Task: estimate the r²SCAN result for PbCaZrTiO<sub>6</sub> (F-43m, No. 216).
Answer: electron effective mass 0.72 electron masses

Q: What does GW (G₀W₀@PBE) give for wurtzite BN ((10-10) biaxial strain, ε = -2%)?
A: The computed band gap is 6.77 eV.
In the lab, unstrained BN (hexagonal, P63/mmc) shows a band gap of 6.4 eV (approximate).

Task: estimate the GGA-PBE result for ordered Ta<sub>0.5</sub>Nb<sub>0.5</sub>C (P-6m2, No. 187).
Answer: volume 13.2 Å³ per atom

Q: What does PET-MAD-S 1.6 (machine-learned potential) give for antiferrodistortive SrTiO<sub>3</sub>?
A: The volume is 11.9 Å³ per atom.
In experiments on it, the volume is 11.84 Å³/atom (diffraction).

Task: estimate the Tersoff (force field) result for GeSi<sub>2</sub> (Cm, No. 8) (uniaxially strained by +1.6% along [010], zero transverse strain).
Answer: energy relative to the unstrained cell 2.500 meV/atom and uniaxial stress, positive in tension 2.178 GPa

Q: What does WC give for RuNiCuAl (P4mm, No. 99)?
A: The volume is 12.2 Å³ per atom.

Q: What does PET-OMAD-S (machine-learned potential) give for HfGeSi4N8 (R3m) (-1% biaxial strain in the (10-10) plane)?
A: The volume is 9.3 Å³ per atom.

Q: What does GGA-PBEsol give for a nanosheet of ordered W<sub>0.25</sub>Mo<sub>0.75</sub>Se<sub>0.25</sub>Te<sub>1.75</sub> (isotropic in-plane strain of +1%)?
A: The density of states within about 0.2 eV of the Fermi level is 0.290 states/eV per atom, the energy relative to the unstrained cell is 2.020 meV/atom and the mean in-plane stress, positive in tension is 2.120 N/m.

Q: What does PBE+D3(BJ) give for K<sub>2</sub>CaH<sub>2</sub>Cl<sub>2</sub> (P4/mmm, No. 123)?
A: The formation energy is -1.34 eV per atom.

Q: What does SCAN give for AuCuSn2 (C2/m) (-3% uniaxial strain along [001])?
A: The computed band gap is 0.00 eV.

Q: What does SevenNet-l3i5 (machine-learned potential) give for PdNiIn2Sn4 (P-3m1) (remark: without LO-TO splitting)?
A: The highest zone-center phonon is 177 cm⁻¹.

Q: What does PBEsol+D3(BJ)-ATM give for rocksalt MgS (Fm-3m, No. 225) (at 2.5 gigapascals) (remark: without LO-TO splitting)?
A: The highest zone-center phonon is 284 cm⁻¹.
When MgS (Fm-3m) at ambient pressure is measured, the highest zone-centre phonon is 240 cm⁻¹ (infrared spectroscopy).

Q: What does r²SCAN give for ordered Sn<sub>0.5</sub>Si<sub>0.5</sub>O<sub>2</sub> (Cmmm, No. 65) (+0.5% [100] uniaxial strain)?
A: The volume is 9.9 Å³ per atom.

Task: estimate the WC result for Ta<sub>3</sub>W<sub>2</sub>Al<sub>5</sub> (P4/mmm, No. 123).
Answer: volume 16.0 Å³ per atom

Task: estimate the MS2 result for HfTa (Cmmm, No. 65).
Answer: volume 19.1 Å³ per atom

Q: What does GFN1-xTB (tight binding) give for AlB<sub>3</sub>N<sub>2</sub>P<sub>2</sub> (R3m, No. 160) (at 6 gigapascals) (remark: doubtful: the gap is so narrow that the bands may be inverted)?
A: The electron effective mass is 0.32 electron masses.

Task: estimate the GGA-PBEsol result for ordered K<sub>0.5</sub>Na<sub>0.5</sub>HO (Pm, No. 6).
Answer: lowest optical phonon at the zone centre (negative if imaginary) -274.9 cm⁻¹

Q: What does PBE+D3(BJ) give for GaAl2BN4 (Pmm2)?
A: The lattice constant a is 3.004 Å, the lattice constant b is 5.900 Å, the lattice constant c is 5.278 Å, the density is 3.382 g/cm³ and the mean distance to the nearest neighbour is 1.676 Å.

Task: estimate the GGA-PBE result for TaSbO<sub>5</sub> (Pm, No. 6) (remark: doubtful).
Answer: formation energy -1.84 eV per atom

Task: estimate the PET-OMat-S (machine-learned potential) result for HfNbCN (P4/mmm) (remark: without LO-TO splitting).
Answer: highest zone-center phonon 575 cm⁻¹

Task: estimate the SevenNet-l3i5 (machine-learned potential) result for CsGe<sub>3</sub>P<sub>3</sub> (Pmc2<sub>1</sub>, No. 26) (remark: doubtful: it relaxed to a cell whose proportions differ from the given one's by over 8%).
Answer: formation energy -0.22 eV per atom

Task: estimate the GGA-PBEsol result for HgPbSe<sub>2</sub> (P3m1, No. 156).
Answer: density 7.048 g/cm³, mean distance to the nearest neighbour 2.722 Å, lattice constant a 4.347 Å, lattice constant c 8.146 Å and mean distance from the Pb site to its 4 nearest neighbours 2.949 Å

Task: estimate the GGA-PBEsol result for LiNbO<sub>3</sub> (P2<sub>1</sub>/c, No. 14) (+1% [010] uniaxial strain).
Answer: volume 12.0 Å³ per atom
Experiment gives unstrained LiNbO3 (R3c) a volume of 10.55 Å³/atom (diffraction).

Q: What does HSEsol give for TaNbTiVO<sub>8</sub> (Cm, No. 8)?
A: The magnetic moment is 0.22 μB per atom.